Calculated properties

Compound; Space group; Case; measured; Theory; Remark; Result
In2Ga4AlAs7; Imm2, No. 44; -; -; PET-OMat-S+D3(BJ) (machine-learned potential); -; "arithmetic mean of the Voigt and Reuss shear moduli 33.19 GPa; VRH Young's modulus 84.66 GPa; VRH Poisson's ratio 0.276; empirical Vickers hardness estimate 5.011 GPa; aggregate compressional wave velocity V_P 4.564 km/s; transverse wave speed c_T in a polycrystalline solid 2.540 km/s"
zinc-blende ZnS; F-43m, No. 216; +2.4% biaxial strain in the (001) plane; -; Stillinger-Weber (force field); -; "energy difference ΔE with respect to the unstrained lattice 5.820 meV per atom; half-trace of the in-plane stress tensor (compression negative) 2.024 GPa"
ReSTe; F-43m, No. 216; -; -; HSE06; -; calculated energy band gap 0.55 eV
SbI3; P63; -3.6% uniaxial strain along [11-20]; -; r2SCAN+D3(BJ); doubtful; hole effective mass (harmonic mean over directions) 2.982 mₑ
L10 AuCu; P4/mmm, No. 123; -; -; rev-vdW-DF2; without LO-TO splitting; highest phonon wavenumber at q = 0 (without LO–TO splitting) 204 cm-1
hexagonal zinc telluride; P6_3mc, No. 186; -; volume 27.59 Å³/atom (diffraction); PBEsol; -; volume per atom 28.5 Å^3/atom
TiSiO4 (titanium orthosilicate); Cmmm, No. 65; +2.4% uniaxial strain along [100]; -; GW (G0W0@PBE); -; calculated E_g (direct) 2.722 eV
BiAlO3; R3m, No. 160; -; -; AM05; -; hole effective mass (harmonic mean over directions) 1.361 mₑ
ordered Ga0.5Al0.5As; P3m1, No. 156; -; -; GW (G0W0@PBE); -; calculated E_g (direct) 1.306 eV
Cd2InVO6; C2/m, No. 12; -; -; PBEsol; -; E_form -1.62 eV/atom
SnS2 (tin disulfide); -; nanosheet; -; PBE; -; CBM depth below vacuum 5.24 eV
SnReS4; P-6m2, No. 187; +3% uniaxial strain along [1-100], other dimensions held; -; PBE+D3(BJ); -; calculated energy band gap 0.00 eV
AsPN2Cl4; Cm; -; -; LDA; -; average electron effective mass 3.01 mₑ
Zn7S5Se2; I-4m2, No. 119; -; -; PET-MAD-S 1.6+D3(BJ) (machine-learned potential); without LO-TO splitting; highest phonon wavenumber at q = 0 (without LO–TO splitting) 340 cm-1
ordered W0.25Mo0.75N; P3m1, No. 156; P3m1 order with 12% unlike pairs; -; LDA; -; "ρ 11.30 g/cm3; average nearest-neighbour interatomic distance 2.133 Å; cell parameter a 2.818 Å; cell parameter along the c axis 22.55 Å"
LaYO3; P3m1; -1.5% uniaxial strain along [1-100]; -; PBE; -; calculated E_g (direct) 4.438 eV
PtMn3; Pm-3m; -; -; PBE; "not the ground state; doubtful"; average electron speed at the Fermi level 3.622 10⁵ m/s
NbReS4; P-6m2, No. 187; -; -; PBE+D3(BJ); -; volume per atom 17.8 Å^3/atom
ordered Sr0.5Ca0.5NbO3; P4/mmm, No. 123; -; -; PBE; -; incompressibility 176 GPa
L12 ScPd3; Pm-3m, No. 221; -; volume 15.63 Å³/atom (diffraction); PBEsol; -; volume per atom 15.3 Å^3/atom
CaV2As2; P-3m1, No. 164; -0.75% biaxial strain in the (0001) plane; -; PBE; -; "N(E) within ~0.2 eV of E_F 0.468 states/eV per atom; energy difference ΔE with respect to the unstrained lattice 1.341 meV per atom; half-trace of the in-plane stress tensor (compression negative) -1.403 GPa"
ordered SnS1.25Se0.5Te0.25; Cm, No. 8; -; -; PET-MAD-S 1.6 (machine-learned potential); -; E_form -0.43 eV/atom
InAl3As3Sb; Ima2; -; -; LAK; -; hole effective mass (harmonic mean over directions) 0.248 mₑ
magnesium metasilicate ilmenite; -; -2% biaxial strain in the (0001) plane; unstrained MgSiO3 (enstatite, Pbca): band gap 8.8 eV (300 K, normal-incidence specular reflectance); PBEsol; -; calculated energy band gap 6.00 eV